First-principles data

[r²SCAN+D3(BJ)] K2CuIrH6 (potassium copper iridium hydride) in P-3m1, (11-20) surface, slab thickness = 8.4 Å: VBM depth below vacuum = 3.40 eV
[r²SCAN+SOC] Ti3InN (titanium indium nitride) in C2/m, (100) surface, slab thickness = 8.9 Å: vacuum work function = 3.92 eV
[N12] YMoN3 (yttrium molybdenum nitride) in C2/c (remark: doubtful: it includes the strain energy of another functional's geometry): ΔE_f = -0.79 eV atom⁻¹
[vdW-DF-cx] PdNi2Si4 (palladium nickel silicide) in R-3m, (10-11) surface, slab thickness = 12.6 Å: vacuum work function = 4.77 eV
[optB88-vdW] BaBiBO4 in C2/m, neutral O interstitial, 42-atom cell: calculated widest band gap in the vicinity of the Fermi level = 2.969 eV, calculated HOMO-LUMO energy gap ΔE_HL = 2.969 eV
[PET-OMat-S+D3(BJ) (machine-learned potential)] delafossite AgInO2 in R-3m, Ir substituting for In, 1 in 7: substitution energy = 2.92 eV
[DFT-HSE06] Ba2Sr3Nb4O15 (barium strontium niobium oxide) in P3m1: calculated band-gap energy = 4.22 eV
[r²SCAN+rVV10] Ba2In2O5 (barium indium oxide) in P4/mmm: ΔE_f = -2.34 eV atom⁻¹
[GW (G0W0@r²SCAN)] Al3As2Sb in P6_3mc: calculated direct gap E_g,dir = 1.577 eV
[DFT-HSE06] Ba2BiTaO6 (barium bismuth tantalum oxide) in C2/m, Nb_Bi, 1 out of 4: calculated widest band gap in the vicinity of the Fermi level = 1.386 eV, calculated HOMO-LUMO energy gap ΔE_HL = 1.278 eV, total spin moment m_s of the cell = 2 μB, highest spin magnetic moment among all atomic sites = 1.390 μB; vs experimental value: Ba2BiTaO6 (R-3): band gap = 3.2 eV (film, 40 nm, optical absorption)
[r²SCAN+D3(BJ)-ATM] CsKPdH4 (cesium potassium palladium hydride) in I-4m2, (100) surface, slab thickness = 12.1 Å: EA = 1.55 eV
[DFT-PBEsol] FeCo5 intermetallic in Cmmm, (010) surface, slab thickness = 5.3 Å: electronic DOS in a window of about ±0.2 eV centered on the Fermi energy = 1.430 states/eV per atom, near-E_F spin polarization = -76.97 %, highest spin magnetic moment among all atomic sites = 2.461 μB